Calculated properties

zinc-blende InP in F-43m by GFN1-xTB (tight binding) -> theoretical Vickers hardness (Hv, empirical model) 3.909 GPa, vL (polycrystal) 4.751 km/s, transverse wave speed cT in a polycrystalline solid 2.388 km/s, Debye temperature derived from elastic moduli 266.9 K; vs experimental value: microindentation hardness 4.1 GPa, longitudinal speed of sound 4.99 km/s, transverse speed of sound 3.08 km/s, Debye temperature 321 K
cubic barium zirconate in Pm-3m, P = 5 GPa by PBEsol (remark: without LO-TO splitting) -> highest Γ-point phonon frequency 529 1/cm; vs experimental value: BaZrO3 (cubic perovskite, Pm-3m) at ambient pressure: highest zone-centre phonon 516 cm⁻¹ (single crystal, infrared reflectivity with Kramers-Kronig analysis)
InSbSe3 in R3m, -1.5% biaxial strain in the (0001) plane by MACE-MPA-0+D3(BJ) (machine-learned potential) (remark: without LO-TO splitting) -> highest Γ-point phonon frequency 223 1/cm
tetragonal Ba2ZrPbO6 in P4/mmm, uniaxial [110] strain of +2% by PBE -> computed bandgap 0.54 eV